DFT results

Formula  Symmetry  Case  Functional  Remark  Result  experimental value
Cu4Ni5Ru  P4/mmm  -  DFT (LDA)  -  density of states N(E) averaged over approximately E_F ± 0.2 eV 1.392 states/eV per atom  -
Y3RuGa3Ge2  P-62m  -  hybrid DFT (HSE06)  -  density of states N(E) averaged over approximately E_F ± 0.2 eV 0.198 states/eV per atom  -
PbCuSr  P6_3/mmc  -  HSEsol  doubtful: it relaxed to a cell whose proportions differ from the given one's by over 8%  density of states N(E) averaged over approximately E_F ± 0.2 eV 0.765 states/eV per atom  -
palladium(II) selenide  R-3m  -  r2SCAN+rVV10  -  density of states N(E) averaged over approximately E_F ± 0.2 eV 0.532 states/eV per atom; mean carrier speed at the Fermi energy 6.698 10⁵ m/s  -
SnHg2S2Te  I4/mmm  external pressure of 4.5 GPa  LDA (VWN)  -  density of states N(E) averaged over approximately E_F ± 0.2 eV 0.304 states/eV per atom  -
Nb2ZrSeTe5  P3m1  -  r2SCAN+D3(BJ)  -  density of states N(E) averaged over approximately E_F ± 0.2 eV 0.609 states/eV per atom  -
Hf8V  I4/mmm  -  DFT-PBEsol  -  density of states N(E) averaged over approximately E_F ± 0.2 eV 1.499 states/eV per atom  -
face-centered cubic metallic rhodium  -  -  AM05  -  density of states N(E) averaged over approximately E_F ± 0.2 eV 1.266 states/eV per atom; mean carrier speed at the Fermi energy 6.222 10⁵ m/s  -
Ga4Mn2Sc  I4/mmm  -  DFT (r2SCAN)  -  density of states N(E) averaged over approximately E_F ± 0.2 eV 0.562 states/eV per atom; near-E_F spin polarization -14.61 %; isotropic shear modulus μ (Hill approximation) 56.01 GPa; E_VRH 134.3 GPa; single-crystal elastic constant C11 170.6 GPa; single-crystal elastic constant C12 54.08 GPa  -
AuAgPt6  P4/mmm  +1.5% (001) biaxial strain  DFT-PBEsol  -  density of states N(E) averaged over approximately E_F ± 0.2 eV 0.928 states/eV per atom; mean in-plane stress (negative in compression) 2.833 GPa  -
MnCo2Ge  Fm-3m  +1.6% biaxial strain in the (001) plane  hybrid DFT (HSE06)  -  density of states N(E) averaged over approximately E_F ± 0.2 eV 0.430 states/eV per atom; near-E_F spin polarization -22.45 %; largest single-site spin moment (m_max) 3.626 μ_B  unstrained MnCo2Ge (Fm-3m): ordered moment = 3.25 μB (for Mn, XMCD)
neptunium monophosphide  P6_3/mmc  -  LDA+U  -  density of states N(E) averaged over approximately E_F ± 0.2 eV 2.569 states/eV per atom; mean carrier speed at the Fermi energy 0.973 10⁵ m/s; near-E_F spin polarization 74.14 %; largest single-site spin moment (m_max) 3.460 μ_B  NpP (NaCl type, Fm-3m): ordered moment = 2.3 μB (for Np, larger of two moments in 3+3- structure)
Nb2Mo2CN3  P3m1  +2.4% uniaxial strain along [0001], other dimensions held  DFT-PBEsol  -  density of states N(E) averaged over approximately E_F ± 0.2 eV 0.363 states/eV per atom; elastic strain energy 12.46 meV atom⁻¹; σ (uniaxial, tension positive) 16.16 GPa  -
NbZrO4  R-3m  -  DFT (LDA)  -  density of states N(E) averaged over approximately E_F ± 0.2 eV 1.033 states/eV per atom  -
LuPo  Fm-3m  -  vdW-DF  -  density of states N(E) averaged over approximately E_F ± 0.2 eV 0.837 states/eV per atom; mean carrier speed at the Fermi energy 6.120 10⁵ m/s  -
SnGeTe3  P-31m  ε_biax = -3% in the (0001) plane, all other strains zero  hybrid DFT (HSE06)  -  density of states N(E) averaged over approximately E_F ± 0.2 eV 0.245 states/eV per atom  -
Mo4AlGeC2  P-6m2  -  SCAN  -  density of states N(E) averaged over approximately E_F ± 0.2 eV 0.524 states/eV per atom  -
SnHg4Se5  R-3m  in the Pb4SnSe5 lattice  DFT-PBEsol  doubtful  density of states N(E) averaged over approximately E_F ± 0.2 eV 0.325 states/eV per atom  -
Cu4Ag5  I4/mmm  -  DFT (r2SCAN)  -  density of states N(E) averaged over approximately E_F ± 0.2 eV 0.288 states/eV per atom  -
Al2Ni  I41/amd  -  DFT (LDA)  -  density of states N(E) averaged over approximately E_F ± 0.2 eV 0.418 states/eV per atom  -
Rh3Nb  P6_3/mmc  -  hybrid DFT (HSE06)  -  density of states N(E) averaged over approximately E_F ± 0.2 eV 0.477 states/eV per atom; isotropic shear modulus μ (Hill approximation) 149.1 GPa; E_VRH 381.5 GPa; single-crystal elastic constant C11 492.6 GPa; single-crystal elastic constant C12 179.6 GPa; single-crystal elastic constant C13 173.8 GPa  -
SnZnPb2Te4  P2/m  in the Pb2CdSnTe4 lattice  hybrid DFT (HSE06)  -  density of states N(E) averaged over approximately E_F ± 0.2 eV 0.052 states/eV per atom  -
WC-type niobium mononitride  -  under +1.5% shear between [11-20] and [1-100]  LAK  -  density of states N(E) averaged over approximately E_F ± 0.2 eV 0.057 states/eV per atom; elastic strain energy 1.452 meV atom⁻¹; stress in shear 2.760 GPa  -
Y2IrPd3  R-3m  at 8 GPa  DFT (r2SCAN)  -  density of states N(E) averaged over approximately E_F ± 0.2 eV 0.699 states/eV per atom  -
TaNb2CN2  P3m1  -  DFT (r2SCAN)  -  density of states N(E) averaged over approximately E_F ± 0.2 eV 0.398 states/eV per atom  -
AuPTe  Cm  +2.4% uniaxial deformation along [010]  DFT (r2SCAN)  doubtful: it relaxed to a cell whose proportions differ from the given one's by over 8%  density of states N(E) averaged over approximately E_F ± 0.2 eV 0.237 states/eV per atom; mean carrier speed at the Fermi energy 6.491 10⁵ m/s; elastic strain energy 4.829 meV atom⁻¹; σ (uniaxial, tension positive) 2.637 GPa  -
Ni6Pd  R-3m  -  r2SCAN-L  -  density of states N(E) averaged over approximately E_F ± 0.2 eV 1.442 states/eV per atom; near-E_F spin polarization -76.70 %; largest single-site spin moment (m_max) 0.738 μ_B  -
TiYCl6  Fm-3m  -  DFT (r2SCAN)  -  density of states N(E) averaged over approximately E_F ± 0.2 eV 0.751 states/eV per atom; near-E_F spin polarization 100 %; largest single-site spin moment (m_max) 0.884 μ_B  -
L12 Fe3Ge  -  -  DFT (r2SCAN)  -  density of states N(E) averaged over approximately E_F ± 0.2 eV 0.394 states/eV per atom; mean carrier speed at the Fermi energy 5.326 10⁵ m/s; near-E_F spin polarization 8.34 %; largest single-site spin moment (m_max) 2.721 μ_B  ordered moment = 2.2 μB (for Fe, by magnetisation measurements)
Co3PdPt2  P3m1  -  WC  -  density of states N(E) averaged over approximately E_F ± 0.2 eV 0.994 states/eV per atom; near-E_F spin polarization -61.14 %; largest single-site spin moment (m_max) 1.983 μ_B  -
Ni3Ca2As  R-3m  -  optB88-vdW  -  density of states N(E) averaged over approximately E_F ± 0.2 eV 0.567 states/eV per atom  -
AlGa3AsSb3  P3m1  +2% biaxial strain in the (0001) plane, other dimensions held  DFT (r2SCAN)  -  density of states N(E) averaged over approximately E_F ± 0.2 eV 0.033 states/eV per atom; elastic strain energy 9.101 meV atom⁻¹; mean in-plane stress (negative in compression) 2.599 GPa  -